{"formula": "LiMnSnO₄", "sg": "Pmc2₁", "case": "spins alternating (001) planes", "xc": "PW91", "net magnetic moment μ [μB per atom]": 0.00}
{"formula": "2H-CuGaO2", "sg": "P63/mmc", "case": "+1% biaxial strain in the (0001) plane", "xc": "r2SCAN", "theoretical VBM–CBM gap [eV]": 1.27, "experimental value": "unstrained CuGaO2 (phase not stated): optical gap 3.6 eV (direct absorption edge, at F and L points)"}
{"formula": "Sr2BiTaO6", "sg": "Pmm2", "xc": "revPBE", "cell volume per atom [Å³/atom]": 18.1}
{"formula": "vanadium disulfide (VS₂)", "case": "freestanding sheet, on the lattice of TaS2", "xc": "WC", "net magnetic moment μ [μB per atom]": 0.28}
{"formula": "SnPtS₃Se", "sg": "P3m1", "case": "-1.6% biaxial strain in the (0001) plane", "xc": "PBE+D3(BJ)", "remark": "without LO-TO splitting", "highest-frequency Γ mode without LO–TO splitting [cm⁻¹]": 340}
{"formula": "InAlO3", "sg": "R32", "xc": "LDA", "remark": "doubtful: it includes the strain energy of another functional's geometry", "formation enthalpy [eV/atom]": -2.54}
{"formula": "Y2TaNbO8", "sg": "P-4m2", "case": "-1% biaxial strain in the (100) plane", "xc": "PBE", "theoretical minimum vertical band gap [eV]": 2.447}
{"formula": "Y₃Hf₃CoHg₂", "sg": "Amm2", "xc": "RPBE", "average DOS within approximately ±0.2 eV of the Fermi level [states/eV per atom]": 1.258}
{"formula": "LiAlTi₂O₆", "sg": "Pmm2", "xc": "r2SCAN", "remark": "doubtful", "harmonic mean of the directional hole effective masses [m_e]": 3.502}
{"formula": "Re3O4", "sg": "R-3m", "xc": "PBEsol", "average DOS within approximately ±0.4 eV of the Fermi level [states/eV per atom]": 0.456}
{"formula": "SnWO₅", "sg": "I4mm", "case": "at 3 GPa", "xc": "PBE", "remark": "doubtful", "harmonic mean of the directional hole effective masses [m_e]": 1.553}
{"formula": "Ta₆Co₆Ni", "sg": "R3̄m", "xc": "PBE", "cell volume per atom [Å³/atom]": 13.7}
{"formula": "CoPtPdNi", "sg": "Pmmm", "xc": "EAM (force field)", "remark": "without LO-TO splitting", "highest-frequency Γ mode without LO–TO splitting [cm⁻¹]": 258}
{"formula": "SnSi5", "sg": "P-6m2", "xc": "AM05", "average DOS within approximately ±0.4 eV of the Fermi level [states/eV per atom]": 0.117}
{"formula": "In2GaTlTe6", "sg": "P-6m2", "xc": "MACE-MPA-0 (machine-learned potential)", "formation enthalpy [eV/atom]": -0.05}
{"formula": "Ga₃NPAs", "sg": "P3m1", "xc": "LDA", "average DOS within approximately ±0.2 eV of the Fermi level [states/eV per atom]": 0.084}
{"formula": "GaAlSb₂", "sg": "R3m", "xc": "SevenNet-0 (machine-learned potential)", "bulk modulus B0 [GPa]": 45}
{"formula": "WFeCu2Sb2", "sg": "P4mm", "case": "+4.5% uniaxial strain along [110]", "xc": "TPSS", "remark": "doubtful: the average over energy may be far from the value at the Fermi level itself, and can even change the other way", "average DOS within approximately ±0.4 eV of the Fermi level [states/eV per atom]": 0.709}
{"formula": "ZrTiSe₄", "sg": "P4̄m2", "xc": "r2SCAN", "cell volume per atom [Å³/atom]": 22.8, "experimental value": "ZrTiSe4 (P2/m): volume 23.13 Å³/atom (diffraction)"}
{"formula": "zinc metagermanate ilmenite", "case": "+2% uniaxial strain along [1-100], other dimensions held", "xc": "rigid-ion Morse (force field)", "ΔE vs. the undeformed cell [meV/atom]": 4.492, "axial stress under uniaxial loading (tensile positive) [GPa]": 7.231}
{"formula": "GeBiSbTe4", "case": "sheet, +1% biaxial strain in its plane", "xc": "LDA", "theoretical minimum vertical band gap [eV]": 0.456}
{"formula": "HfSnS4", "sg": "P-3m1", "case": "on the lattice of HfSnSe4", "xc": "HSE06", "theoretical VBM–CBM gap [eV]": 1.97}
{"formula": "Hg₆SSe₅", "sg": "P3m1", "xc": "PET-OMat-S (machine-learned potential)", "cell volume per atom [Å³/atom]": 30.2}
{"formula": "Ga₂PCl", "sg": "R3m", "xc": "rev-vdW-DF2", "conduction-band effective mass [m_e]": 0.22}
{"formula": "HfZr₂SnS₈", "sg": "I4̄", "case": "at 2 GPa", "xc": "PET-MAD-S 1.6 (machine-learned potential)", "cell volume per atom [Å³/atom]": 20.6}
{"formula": "CoRuAl₂", "sg": "P4/mmm", "xc": "PBEsol", "product of resistivity and electron mean free path in the ab plane [10⁻¹⁶ Ω m²]": 9.531, "product of resistivity and electron mean free path along the c direction [10⁻¹⁶ Ω m²]": 10.30, "Poisson's ratio (Voigt–Reuss–Hill average)": 0.258, "polycrystalline longitudinal sound velocity [km s⁻¹]": 7.062, "isotropic aggregate VS [km s⁻¹]": 4.036, "Debye temperature derived from elastic moduli [K]": 578.5}
{"formula": "TaNbCo₃Ga", "sg": "P6̄m2", "case": "-0.8% uniaxial strain along [0001]", "xc": "PBE", "lattice parameter a [Å]": 4.918, "cell length c [Å]": 7.610, "density ρ [g cm⁻³]": 10.84, "mean NN distance [Å]": 2.494, "distance from gallium to the closest atom in its first coordination shell [Å]": 2.405, "maximum distance from Ga to its first-shell neighbors [Å]": 2.409}
{"formula": "Na₂H₂OS", "sg": "Pm", "xc": "PBE", "density ρ [g cm⁻³]": 1.757, "mean NN distance [Å]": 1.547, "lattice parameter a [Å]": 3.840, "lattice constant b [Å]": 4.075, "cell length c [Å]": 5.873, "interaxial angle β in the conventional cell [degrees]": 98.95}
{"formula": "Rb₂CdSnIBr₅", "sg": "Pmmm", "xc": "revPBE+D3(BJ)", "formation enthalpy [eV/atom]": -1.41}
{"formula": "HfTi₂NbSi₄", "sg": "Pmmm", "xc": "PET-OMAD-S (machine-learned potential)", "remark": "without LO-TO splitting", "highest-frequency Γ mode without LO–TO splitting [cm⁻¹]": 379}
{"formula": "ilmenite-type magnesium titanate", "xc": "LDA", "theoretical VBM–CBM gap [eV]": 3.64, "experimental value": "band gap 3.7 eV (geikielite)"}
{"formula": "InGaS₂", "sg": "P6̄m2", "xc": "LDA", "cell volume per atom [Å³/atom]": 22.8}